v2-sregTM gives Mn5Ga2Al (space group I4/mmm) (remark: not the ground state) an electronic DOS in a window of about ±0.2 eV centered on the Fermi energy of 0.554 states/eV per atom, a spin polarisation of the electronic states near the Fermi level of -41.78 % and a maximum site-projected spin moment of 2.315 μ_B. r2SCAN gives Hf7AlC2N2 (space group Pmm2) a unit-cell parameter a of 3.267 Å, a b of 7.585 Å, a c-axis lattice parameter of 7.380 Å, a density ρ of 12.06 g/cc, a mean nearest-neighbor separation of 2.182 Å and a min. Hf–1NN distance of 2.177 Å. r2SCAN gives Co6TiSi4 (space group P-6m2) (at 2 GPa) a unit-cell parameter a of 6.436 Å, a c-axis lattice parameter of 3.461 Å, a density ρ of 6.873 g/cc, a mean nearest-neighbor separation of 2.267 Å, a min. Co–1NN distance of 2.205 Å and a d_max from Co to its first coordination shell of 2.826 Å. PET-MAD-S 1.6 (machine-learned potential) gives Lu2Sc6SbAs7 (space group Imm2) a V/N of 22 Å^3/atom. HSE06 predicts that BiWN3 (space group R3c) has a computed minimum direct band gap of 2.316 eV. r2SCAN predicts that CdSnO3 (space group R-3c) (-1% biaxial strain in the (0001) plane) has a unit-cell parameter a of 5.515 Å, a c-axis lattice parameter of 13.98 Å, a density ρ of 7.553 g/cc, a mean nearest-neighbor separation of 2.080 Å, a min. Sn–1NN distance of 2.057 Å and a d_max from Sn to its first coordination shell of 2.057 Å. In experiments on unstrained CdSnO3 (perovskite type, Pnma), the density is 7.615 g/cm³ (X-ray cell volume). PBEsol gives Fe2Pt2Ni3 (space group Cmmm) (+1% [100] uniaxial strain, lateral dimensions fixed) a mean nearest-neighbor separation of 2.434 Å, a min. Pt–1NN distance of 2.528 Å and a d_max from Pt to its first coordination shell of 2.766 Å. HSE06 gives cesium hexafluoroaurate (space group R-3) a computed band gap E_g of 4.8 eV. r2SCAN gives Zr3TaNb8 (space group R3m) ((10-10) in-plane biaxial strain of -0.5%) a V/N of 20 Å^3/atom. PBEsol gives an ultrathin sheet of tin monoselenide (under an in-plane biaxial strain of +3%) an ionization potential (IP) of 4.6 eV. r2SCAN+D3(BJ) predicts that CH3Cl3Sn (space group Pnma) (remark: doubtful) has a hole conductivity effective mass (directional harmonic mean) of 1.426 mₑ. r2SCAN gives SrAu5Zn (space group I-4m2) (at 2.5 GPa) (remark: doubtful) an electronic DOS in a window of about ±0.2 eV centered on the Fermi energy of 0.357 states/eV per atom. HSE06@PBE gives Sr3Ta2O8 (space group R-3m) (-2% uniaxial strain along [1-100]) (remark: doubtful: the cells may differ in a second way, such as a distortion that only some of them made, so their differences needn't come from the stated change) a computed band gap E_g of 5.7 eV. r2SCAN gives Ta3Pt3Cu4 (space group P3m1) a density ρ of 15.32 g/cc, a mean nearest-neighbor separation of 2.703 Å, a unit-cell parameter a of 2.792 Å, a c-axis lattice parameter of 22.20 Å and a ⟨d_NN⟩ (Pt site, 12-fold coordination) of 2.777 Å. r2SCAN+D3(BJ) gives MgAl2Se4 (space group R-3m) a V/N of 24 Å^3/atom. PBEsol+U predicts that Ba2UMnS6 (space group Fm-3m) has a maximum site-projected spin moment of 4.198 μ_B. PET-OMAD-S (machine-learned potential) gives Hg3STe2 (space group P3m1) (constrained to the Cd3STe2 lattice) a G_Hill of 10.20 GPa, a Hill-averaged Young's modulus of 28.56 GPa, a C11 of 61.14 GPa, a C12 of 43.65 GPa, a C13 of 36.18 GPa and a C33 of 78.62 GPa. HSE06 gives Ag4TeSe2 (space group P1) (remark: doubtful: it includes the strain energy of another functional's geometry) a ΔE_f of -0.1 eV per atom. PBEsol predicts that NpRu2Ge2 (space group I4/mmm) has a density ρ of 11.29 g/cc, a mean nearest-neighbor separation of 2.575 Å, a unit-cell parameter a of 4.182 Å, a c-axis lattice parameter of 9.830 Å and a ⟨d_NN⟩ (Ru site, 4-fold coordination) of 2.417 Å. HSE06+D3(BJ) gives Hf3Se4Te2 (space group C2/m) (at 2 GPa) a computed minimum direct band gap of 0.687 eV. vdW-DF3-opt2 predicts that RbPb2F5 (space group I4/mmm) has a C33 of 33.54 GPa, a C44 of 8.43 GPa, a ν_VRH of 0.282, a longitudinal sound velocity v_l (polycrystalline) of 2.773 km/s, a shear sound speed (polycrystalline) of 1.528 km/s and a Debye temperature derived from elastic moduli of 192.1 K. PBEsol gives niobium phosphide (space group I41md) a C44 of 111.7 GPa, a ν_VRH of 0.261, a longitudinal sound velocity v_l (polycrystalline) of 7.343 km/s, a shear sound speed (polycrystalline) of 4.176 km/s and a Debye temperature derived from elastic moduli of 553.8 K. When it is measured, the C44 is 109 GPa (tetragonal non-centrosymmetric, single crystal, 77 K, ultrasound pulse-echo). r2SCAN+rVV10 predicts that Sn2ZnO3 (space group P21/m) has a computed minimum direct band gap of 0.849 eV. LDA gives TiPdGeSi (space group Pmn21) (remark: doubtful: it includes the strain energy of another functional's geometry) a ΔE_f of -0.5 eV per atom. GW (G0W0 from r2SCAN) predicts that BaCaTi2O6 (space group Pmm2) (ε_biax = +2.4% in the (100) plane, all other strains zero) has a computed band gap E_g of 4.3 eV. PBEsol predicts that Ge2N2O (space group Cmc21) (+2% uniaxial strain along [010]) has a V/N of 14 Å^3/atom. As measured, unstrained Ge2N2O (Cmc21) has a volume of 13.68 Å³/atom (diffraction). r2SCAN predicts that TlSb2 (space group P6/mmm) has a density ρ of 8.537 g/cc, a mean nearest-neighbor separation of 3.225 Å, a unit-cell parameter a of 5.556 Å, a c-axis lattice parameter of 3.259 Å and a ⟨d_NN⟩ (Sb site, 11-fold coordination) of 3.430 Å. MACE-MPA-0 (machine-learned potential) predicts that Hf2TaGe6 (space group C222) has a G_Hill of 90.01 GPa, a Hill-averaged Young's modulus of 224.4 GPa, a ν_VRH of 0.247, a longitudinal sound velocity v_l (polycrystalline) of 5.059 km/s, a shear sound speed (polycrystalline) of 2.933 km/s and a Debye temperature derived from elastic moduli of 375.6 K. HSE06 gives radium oxide (space group Fm-3m) a computed band gap E_g of 3.1 eV. MACE-MPA-0 (machine-learned potential) predicts that IrGe (space group F-43m) has a Debye temperature derived from elastic moduli of 146.0 K. When IrGe (Pnma) is measured, the Debye temperature is 160 K (polycrystal, calorimetric, T^3 term of normal-state low-temperature heat capacity). r2SCAN gives Ba6CdBiSb (space group P-6) a V/N of 45 Å^3/atom. PBEsol gives LiRhSe2 (space group P-3m1) (at 4 GPa) a computed minimum direct band gap of 0.478 eV.